Calculated properties

Compound  Symmetry  System  Method  Remark  Result  measured
RhSi  #14  (010) surface plane, film 9.2 angstroms in thickness  GGA-PBE  -  density of states N(E) averaged over approximately E$_F$ ± 0.2 eV 0.316 states/eV per atom  -
VSnS4  C2/m  sheet, 1 layer  LDA  -  magnetic moment 0.1 μB/atom  -
Zr$_3$RuW$_2$Si$_3$  #38  -  r²SCAN  doubtful: it includes the strain energy of another functional's geometry  energy relative to the composition-weighted average of ZrRuSi and ZrWSi in their P-62m forms -31.41 meV atom⁻¹  -
C11b FeAl$_2$  -  (101) surface plane, film 14.0 angstroms in thickness  GGA-PBEsol  doubtful  vacuum work function 4.2 eV  -
α-GaGeTe  -  As incorporated on the Te sublattice, 25% As substitution  PBE+D3(BJ)  -  unit-cell edge length a 4.040 Å; cell length c 33.43 Å; average distance from the impurity site to the 3 nearest atoms 2.465 Å; relative change in mean atomic volume -4.807 %  -
LaLuO$_3$  -  (11-20) surface slab, film thickness ~8 Å, plane indexed on the ordered lattice, Y replacing the outermost La atoms  HSE06@PBE  -  valence band maximum below the vacuum level 5.7 eV  -
zincblende AlAs  -  -  PBE+D3(BJ)  -  theoretical energy band gap 1.5 eV  band gap 2.16 eV
InAlO3  C2/m  neutral O vacancy (site 1 of 3), 30-atom cell, from the pure elements  GGA-PBEsol  -  formation energy E$_f$ 4.7 eV  -
Pb$_3$S$_2$Se  #71  (001) surface plane, film 6.3 angstroms in thickness  GGA-PBEsol  -  nearest-neighbor distance averaged over all atoms 2.917 Å; film thickness measured between the outermost atomic centers 4.137 Å; shortest interatomic contact 2.879 Å  -
PtPdSi$_2$  #26  (010) surface plane, film 6.1 angstroms in thickness  GGA-PBE  -  surface energy per unit area 1.8 J m-2  -
SiO$_2$  #4  Al incorporated on the Si sublattice (site 2 of 2), 1/12 substitution  GGA-PBEsol  -  unit-cell edge length a 5.087 Å; lattice parameter b 8.492 Å; cell length c 5.134 Å; average distance from the impurity site to the 4 nearest atoms 1.737 Å; relative change in mean atomic volume 4.158 %  -
NaCu$_4$S$_3$O  #156  -  GGA-PBEsol  -  density of states N(E) averaged over approximately E$_F$ ± 0.4 eV 0.293 states/eV per atom  -
Mg$_3$NP  #62  (100) surface plane, film 5.9 angstroms in thickness  GGA-PBE  -  valence band maximum below the vacuum level 4.0 eV  -
CoPt  #51  (001) surface plane, film 13.7 angstroms in thickness  AM05  -  magnetic moment 1.2 μB/atom  -
polar orthorhombic ZrO$_2$  -  (100) surface plane, film 8.0 angstroms in thickness  LDA  doubtful  valence band maximum below the vacuum level 7.7 eV  -
PdNiP  #157  neutral C interstitial defect, relative to the pure elements, supercell of 27 atoms  GGA-PBEsol  -  formation energy E$_f$ 4.2 eV  -